sodium zinc oxide (Na₂Zn₂O₃) (P4₃2₁2, #96) by LDA -> theoretical band gap 1.2 eV
GaAl₅PSb₄As (Pm, #6), under biaxial strain of +1.5% in the (100) plane by HSE06@PBE -> theoretical band gap 0.9 eV
zinc tin oxide (ZnSnO₃) (C2/m, #12) by HSE06@PBE -> theoretical band gap 3.2 eV; vs experiment: ZnSnO3 (phase not stated): band gap = 3.5 eV (1e+20 carriers per cm³)
tetragonal Sr₂MgWO₆, +0.8% [001] uniaxial strain by HSE06@PBE -> theoretical band gap 4.9 eV; vs experiment: unstrained Sr2MgWO6 (I4/m): optical gap = 3.6 eV (at room temperature, from the onset of optical absorption)